Simulation summary

fcc NpH2, (001) biaxial strain, ε = +2.4% | rVV10 (remark: not the ground state) | volume per atom 12.6 A^3/atom
HfRuGe (space group P-6m2) | PET-OMAD-S (machine-learned potential) | c44 51.86 GPa | isotropic Poisson ratio (VRH) 0.345 | speed of sound (longitudinal, polycrystalline) 4.663 km/s | polycrystalline transverse sound velocity 2.267 km/s | Debye temperature from elastic constants 299.9 K
Fe2AlB2 (space group Cmmm, #65) | DFT-HSE06 | net spin moment 0.60 Bohr magnetons per atom; vs experiment: saturation moment per atom 0.5 μB (orthorhombic AlFe2B2 type, powder, SQUID magnetometry)
Mn2Al (space group I4/mmm) | MACE-MPA-0 (machine-learned potential) | bulk elastic modulus 150 GPa
Ti3Rh2NiGa2Al (space group Amm2) | DFT-r2SCAN | N(E) within ~0.2 eV of EF 0.282 states/eV per atom
CsB3S5 (space group P1) | DFT-HSE06 | volume per atom 24.2 A^3/atom
MoO3 (space group P6/mmm, #191) | r²SCAN+rVV10 | volume per atom 10.5 A^3/atom; vs experiment: MoO3 (Pnma): volume 12.69 Å³/atom (diffraction)
Hg3ZnTe4 (space group Amm2) | DFT-r2SCAN | ρ 7.243 g/cm^3 | average nearest-neighbor distance 2.753 Å
Ni2AgS4 (space group P2/m, #10), (001) biaxial strain, ε = -2.4% | PBEsol+DMFT | max. long-lived d moment (PM state) 0.116 Bohr magnetons | maximum instantaneous local moment of a d shell 1.114 Bohr magnetons | mass enhancement factor 1.129
Mg2Sn5S5Se2 (space group R3m), -2.4% biaxial strain in the (10-10) plane | DFT-PBEsol | N(E) within ~0.4 eV of EF 0.085 states/eV per atom | total energy per atom referenced to zero strain 8.226 meV per atom | average in-plane normal stress (+ tensile, − compressive) -2.421 GPa
Ta2MoO8 (space group Cmmm, #65) | DFT-r2SCAN | volume per atom 13.8 A^3/atom
PbCdSe2 (space group Pmc21) | MACE-MPA-0 (machine-learned potential) (remark: without LO-TO splitting) | highest Γ-point phonon frequency 167 1/cm
Ti3Si4C7 (space group R3m, #160), (0001) plane strained biaxially by +2.4%, remaining dimensions unchanged | DFT-HSE06 | theoretical E_gap 1.57 eV
SrPdSn3 (space group I4mm) | HSE12 | bulk elastic modulus 65 GPa
WPt2Se3Te3 (space group Cm, #8), at a pressure of 4 GPa | r²SCAN+rVV10 | cell length a 19.87 Å | lattice parameter b 3.691 Å | unit-cell edge length c 5.429 Å | ρ 9.959 g/cm^3 | average nearest-neighbor distance 2.559 Å | mean bond length between the W site and its 8 nearest neighbours 2.908 Å
rutile-type ZrO2 (space group P42/mnm, #136) | WC | volume per atom 12.6 A^3/atom; vs experiment: ZrO2 (P21/c): volume 11.70 Å³/atom (diffraction)
B7N3P3As (space group Imm2, #44) | PET-OMAD-S (machine-learned potential) | Debye temperature from elastic constants 1090 K
Co3AgCu4 (space group Cm) | SevenNet-0 (machine-learned potential) | volume per atom 12.4 A^3/atom
trirutile-type MgBi2O6, (001) biaxial strain, ε = +2% | rMS-RPBEl | reflectance at 589 nm 20.96 % | real part of the complex refractive index at 589 nm 2.553 | k (589 nm) 0.544 | real part of the complex refractive index at 193 nm 1.964 | k (193 nm) 0.607
CoNi5Te8 (space group F-43m, #216) | SevenNet-l3i5 (machine-learned potential) | heat of formation -0.21 eV per atom
GaAl5SbAs5 (space group Pmm2, #25), shear strain of +3% between the [100] and [010] directions | r²SCAN+rVV10 (remark: doubtful) | electron effective mass m* 0.30 m₀
C14H22CuN4 (space group P-1, #2), at a pressure of 1 GPa | optB88-vdW+U (remark: doubtful) | electron effective mass m* 4.54 m₀
NiPt2 (space group Cmmm, #65) | DFT (LDA) | net spin moment 0.32 Bohr magnetons per atom
FePdS2 (space group P-6m2), at 16 GPa | PET-OMat-S (machine-learned potential) | volume per atom 13.7 A^3/atom